F30 Mo1 O6 Te6 [P-1] by r2SCAN+rVV10 => formation energy per atom -2.09 eV/atom
Ba24 Mn7 O40 Si1 [I-4m2] by r2SCAN+U => formation energy per atom -2.71 eV/atom
Nb3 Se8 W1 [Cm] by r2SCAN+rVV10 => formation energy per atom -0.90 eV/atom
Bi1 Ca2 K3 O6 [C2/m] by r2SCAN => formation energy per atom -2.08 eV/atom
BaPt2In5 [Immm] by r2SCAN => formation energy per atom -0.67 eV/atom
Al1 La2 Zn5 [Amm2] by r2SCAN+rVV10 => formation energy per atom -0.39 eV/atom
Ga1 Ru2 Y2 [Immm] by r2SCAN => formation energy per atom -0.50 eV/atom
Nb3 S3 Se1 [P63/m] by r2SCAN => formation energy per atom -1.20 eV/atom
Ag24 Cr1 O32 Sb7 [P1] by r2SCAN => formation energy per atom -0.78 eV/atom
Ga2 Mn6 N1 [Fm-3m] by r2SCAN => formation energy per atom -0.30 eV/atom
Ga8 O24 V7 Zn1 [P-3m1] by r2SCAN+U => formation energy per atom -2.25 eV/atom
ZnTe [F-43m] by HSE06 => formation energy per atom -0.62 eV/atom; vs observed: formation enthalpy = -119.2 kJ/mol (experimental value from handbooks)